First-principles data

1. gas-phase dissociative ionization e⁻ + Nb(NtBu)Br2 → NbBr2⁺ + NtBu + 2 e⁻: ωB97M-V//ωB97X-D3(BJ) (remark: not checked against measurements) thermochemical reaction threshold ΔE(0 K) 13.22 eV
2. 5-layer stack of WS2 in AbA CaC AbA BaB AbA stacking, stacking order: bottom → top, anions: uppercase: rev-vdW-DF2 with spin-orbit coupling (remark: not checked against measurements) calculated energy gap 1.0 eV
3. amorphous phase of In-Ga-Zn-O with 10:1:1 cation stoichiometry, O atom (bonded to 4 In at 2.09 to 2.26 Å), pristine structure from quench run 1: HSE06 on r2SCAN geometries (remark: such values missed their lab check; a learned potential made the glass) ¹⁷O quadrupolar coupling constant C_Q -2.19 MHz
4. HCOO* → HCO* + O* on Mo(111): harmonic transition-state theory on r2SCAN+rVV10//rev-vdW-DF2 (remark: the same calculation in rev-vdW-DF2 missed its lab check on barriers) log10 of the rate constant of the forward reaction in s⁻¹ at 200 °C 4.6, log10 of the rate constant of the forward reaction in s⁻¹ at 300 °C 6.0, log10 of the rate constant of the forward reaction in s⁻¹ at 400 °C 7.0, log10 kb (s⁻¹ per site, unit coverages) at 300 °C 2.4
5. removal of one bromine atom from an isolated SiHCl₂Br molecule to leave SiHCl₂: CCSD(T)//ωB97X-D3(BJ) (remark: not checked against measurements) bond dissociation energy at 0 K 3.96 eV
6. Zr(NMe2)4 adsorbed on Si(100)-(2×1), with one Cl on each dimer atom, coverage 0.85 per nm², intact: r2SCAN+rVV10 (remark: not checked against measurements; the gap nearly closes, so it's sensitive to the cell and method; at best metastable, as a reacted form is lower in r2SCAN+rVV10) Ead (negative values indicate attraction to the surface) -0.63 eV
7. hydroxylated (0001) surface of hexagonal La₂O₃ with 10.0 OH groups per nm², N atom (in C4H12HfN2; bonded to 2 C and Hf; one of 2 alike) of the adsorbed product of the step O-H* + O-Hf(NMe2)3* → (O)2Hf(NMe2)2* + HNMe2 (earlier: Hf(NMe2)4 binds at O-H and loses NMe2 as HNMe2), θ = 0.83 nm⁻²: r2SCAN on r2SCAN+rVV10 geometries (remark: one of several forms of this termination; the surface is metastable, as it has a lower form; the product may have lower forms) Bader charge on N in the ground state -1.33 e, spread of initial-state N 1s binding-energy shifts over like sites (maximum minus minimum) 0.21 eV
8. activated complex through which Ni(CH₂CHCH₂)₂ and AlH₃ exchange ligands in the gas phase to form NiH(CH₂CHCH₂) and AlH₂(CH₂CHCH₂), S = 0 pathway, step 2 of 2: ωB97X-D3(BJ) modulus of the imaginary frequency ω‡ 67 cm^-1, additional inter-reactant Ni–Al bond distance 2.39 Å, MBO(Ni–Al) for the additional bond between reactants 1 and 2 0.40, additional inter-reactant Ni–H bond distance 1.82 Å, MBO(Ni–H) for the additional bond between reactants 1 and 2 0.22, Σq_Hirshfeld (atoms of reactant 1) 0.02 e
9. CCHCO* → CHC* + CO* on Rh(211): optB88-vdW//rev-vdW-DF2 (remark: not checked against measurements) surface reaction energy ΔE, each adsorbate in its own cell -1.06 eV
10. bare Ru(0001) surface, C atom (bonded to 2 H, C and Ru; one of 2 alike) of intact adsorbed tricarbonyl(2,3-dimethylbutadiene)ruthenium, θ = 0.99 nm⁻²: r2SCAN ΔSCF on r2SCAN+rVV10 geometries (remark: not checked against measurements; at best metastable, as a reacted form is lower) initial-state part of the C 1s shift (relative to C bonded to 2 H, C and Ru in gaseous Ru(dmbd)(CO)3, after adding the adsorbate-free surface's work function) 0.87 eV
11. Si–Si backbond rupture by OH⁻ in an aqueous medium at a Si(100) site modeled as Si(OH)F-Si on an edge of a Si10 cage with H termination, 3 additional explicit water molecules, 1 M etchant, associative mechanism: r2SCAN-D4/SMD//B3LYP-D4 (remark: this method missed its lab check) Gibbs free energy barrier at 25 °C (largest rise from the reactants or any preceding minimum) 61.7 kJ/mol, log10(k_Eyring/s⁻¹) per bond at 25 °C with 1 mol/L etchant 2.0
12. amorphous oxide of Ga and Zn in the atomic ratio 1:1, O atom (neighbours Ga at 1.82 Å (which has 3 O), Ga at 1.88 Å (4 O), Zn at 2.04 Å (4 O); 3.07 Å from the defect) at an O vacancy (charge +1; the missing O was bonded to 2 Ga and 1 Zn; nearest metals Ga at 1.9 Å, Zn at 2.2 Å, Ga at 2.9 Å, Ga at 3.0 Å and Ga at 3.6 Å): HSE06 on r2SCAN geometries (remark: not checked against measurements; a learned potential made the glass; this form is never the stable one in HSE06) Fermi contact coupling A_iso of ¹⁷O -44.6 MHz, ¹⁷O hyperfine principal value (smallest in magnitude) -28.4 MHz, principal ¹⁷O HFCC (middle in magnitude) -29.0 MHz, largest-magnitude principal value of the ¹⁷O hyperfine tensor -76.4 MHz
13. ZrO₂ in the tetragonal P42/nmc structure with Al replacing 6.25% of the cations, charge-balanced by vacancies on 1.56% of the O sites, Zr₃₀Al₂O₆₃ SQS supercell, one configuration, matched to the polar phase's (001) plane at -2% biaxial strain, own lowest-energy orientation: HSE06 on r2SCAN+rVV10 geometries (remark: not checked against measurements) calculated energy gap (counting any defect levels) 5.5 eV
14. isolated F adatom on Cu(111): r2SCAN+rVV10 shortest distance to an Cu atom at the transition state of the lowest-barrier hop 1.98 Å, elevation above the unadsorbed surface's outermost atom at the activated state of the easiest hop 1.54 Å, Bader charge at the saddle point for the most favorable hop -0.72 e, size of the adatom's Hirshfeld spin moment at the activated state of the easiest hop 0.00 μ_B
15. gaseous IrCp(PMe3), name: (cyclopentadienyl)(trimethylphosphine)iridium: binary-encounter-Bethe (BEB) theory on Hartree-Fock orbitals with an ωB97M-V threshold (remark: not checked against measurements; Hartree-Fock's electronic state may differ from DFT's) electron-impact total ionization cross section (TICS) at 50 eV 28.9 Å², electron-impact total ionization cross section (TICS) at 70 eV 30.2 Å², electron-impact total ionization cross section (TICS) at 100 eV 29.1 Å², electron-impact total ionization cross section (TICS) at 200 eV 22.9 Å², electron-impact total ionization cross section (TICS) at 500 eV 13.3 Å², electron-impact total ionization cross section (TICS) at 1000 eV 8.05 Å²
16. one vanadium atom on a free-standing graphene sheet with a single carbon vacancy: r2SCAN+rVV10 (remark: not checked against measurements; leaving the opening costs more) penetration barrier through the sheet from the landing site 3.16 eV
17. wurtzite AlN in P63mc, C on N's site next to Ge on Al's site, in its lowest form at each charge: DFT-HSE06 (remark: not checked against measurements) relaxation volume of the defect with charge 0 4.1 Å³, dE_f/dε for biaxial strain in the (001) plane, tension positive, q = 0 -69 meV/%, lowest slope of formation energy vs. tensile strain among defect orientations, uniaxial stress along [100], charge 0 -25 meV/%, maximum ∂E_form/∂ε over orientations, uniaxial tension along [100] with lateral relaxation, charge state 0 -23 meV/%
18. fluorine substituting for oxygen in amorphous indium zinc oxide with In:Zn = 1:1, oxygen position formerly bound to one zinc (1.97 Å) and three indium atoms (2.17, 2.17, 2.22 Å): HSE06 (relaxed in HSE06) (remark: a learned potential made the glass; not checked against measurements; one site in one model) ΔE for filling V_O with ½F₂ (q = +2 → +1, EF = E_CBM, negative if favorable) -4.39 eV
19. antipolar o-Hf₀.₅Zr₀.₅O₂ (Pbca) with 6.25% Y cation substitution compensated by 1.56% vacancies on the O sublattice, Hf₁₅Zr₁₅Y₂O₆₃ SQS supercell, one configuration, matched to the polar phase's (001) plane at -3% biaxial strain, own lowest-energy orientation: r2SCAN+rVV10 average AIM (Bader) charge of Y 2.23 e, average AIM (Bader) charge of Hf 2.72 e, average AIM (Bader) charge of Zr 2.68 e, average AIM (Bader) charge of O -1.36 e
20. a free-standing (001) film of 5 cation layers cut from tetragonal (P42/nmc) ZrO2, indexed on a 3.6 × 3.6 × 5.2 Å cell, bare: one-shot HSE06 on r2SCAN+rVV10 orbitals and geometries (remark: not checked against measurements) surface energy σ (mean of both faces) 1.3 J/m², excess energy over the monoclinic bulk crystal (space group P21/c) 504.1 meV per cation, total energy of the corresponding bulk phase relative to the bulk m-phase (P21/c) 96.6 meV per cation
21. amorphous InGaZnO₄ with a low mass density of 4.75 g cm⁻³, O atom (bonded to 2 In, 1 Ga and 1 Zn; 1.92 Å from the defect) at interstitial H (charge +1; as a hydroxyl; nearest metals Zn at 2.3 Å, Zn at 2.4 Å, In at 2.6 Å, Zn at 2.7 Å and Ga at 2.9 Å): DFT-r2SCAN (remark: such values missed their lab check; a learned potential made the glass) ¹⁷O quadrupolar coupling constant C_Q 3.31 MHz, EFG asymmetry parameter η 0.63
22. Ir₃Si in I4/mcm, geometry optimized at the r²SCAN level: DFT-PBEsol ρ₀λ product along a (constant mean free path approximation) 19.6 ×10⁻¹⁶ Ω m², c-axis ρ₀λ figure of merit in the constant-mean-free-path approximation 18.6 ×10⁻¹⁶ Ω m², resistivity-mean free path product ρλ in the constant-λ approximation (from the orientationally averaged conductivity) 19.3 ×10⁻¹⁶ Ω m²
23. ScPdGe in P6̄2m: DFT-r2SCAN cell length a 6.714 Å, cell length c 3.940 Å [experiment: a = 6.718, c = 3.928 Å (hexagonal ZrNiAl type, 300 K, powder X-ray diffraction)]
24. isolated slab with 5 metal-atom layers built from bulk P21/c Hf₀.₅Zr₀.₅O₂ in the (111) orientation, clean slab, Hf planes alternating with Zr planes, in-plane lattice optimized, areas referred to the as-cut slab: r2SCAN+rVV10 (remark: not checked against measurements; the k-mesh can miss a band edge) ionisation energy I (mean of top and bottom faces) 7.20 eV, electron affinity E_vac − EC (avg. of both sides) 2.88 eV, calculated energy gap (counting any surface states) 4.3 eV